DFT results

Within PW91, Ti$_2$VZrSi$_4$ (space group No. 25) (remark: doubtful: it includes the strain energy of another functional's geometry) is found to have an E$_f$ of -0.4 eV/atom.

Within PET-MAD-S 1.6 (machine-learned potential), CdHgZnSe3 (space group P3m1) (remark: without LO-TO splitting) is found to have a highest phonon wavenumber at q = 0 (without LO–TO splitting) of 214 cm^-1.

CdZn5O6 (space group Cm) (+0.8% biaxial strain in the (100) plane) was studied in PBE, where its volume equals 13 Å3/atom.

InGaZnO$_4$ (IGZO) (space group No. 160) (uniaxial [0001] strain of -1.5%) was studied in PET-OMat-S (machine-learned potential), where its elastic strain energy equals 1.381 meV per atom and its σ (uniaxial, tension positive) equals -2.410 GPa.

CrTi$_2$CN$_2$ (space group No. 156) was studied in PBE, where its magnetic moment per atom equals 0.3 μB/atom.

W6PtPd (space group P4/mmm) was studied in EAM (force field), where its volume equals 17 Å3/atom.

ordered Ta$_{0.5}$Nb$_{0.5}$P (space group No. 44) (uniaxial [100] strain of +0.5%) was studied in PBE, where its longest Nb–neighbour distance in the first coordination sphere equals 2.546 Å and its average lateral strain equals -0.169 %.

Nb$_3$CoS$_6$ (space group No. 182) (under biaxial strain of +1.5% in the (0001) plane) was studied in PBEsol, where its out-of-plane strain normal to (0001) equals -0.830 %.

Al$_3$Pt$_2$ (space group No. 164) (under 16 GPa) was studied in LDA, where its electronic DOS in a window of about ±0.2 eV centered on the Fermi energy equals 0.165 states/eV per atom.

NiMoP2 (space group P63/mmc) was studied in MACE-MPA-0 (machine-learned potential), where its minimum optical phonon frequency ω$_{min}$ at the Γ point (imaginary modes negative) equals 93.45 cm^-1.

Within PET-MAD-S 1.6 (machine-learned potential), VTiSi$_2$ (space group No. 65) is found to have an isotropic shear modulus μ (Hill approximation) of 65.51 GPa, a Hill-averaged Young's modulus of 171.0 GPa, a Poisson's ratio (Hill) of 0.305, a longitudinal wave speed c$_L$ in a polycrystal of 7.022 km s⁻¹, a polycrystalline shear wave velocity of 3.719 km s⁻¹ and a Debye temperature from elastic constants of 518.7 K.

As measured, BaSe (Fm-3m) has a highest zone-centre phonon of 100 cm⁻¹ (infrared reflection TO mode). Within LDA, rock-salt barium selenide (remark: without LO-TO splitting) is found to have a highest phonon wavenumber at q = 0 (without LO–TO splitting) of 112 cm^-1.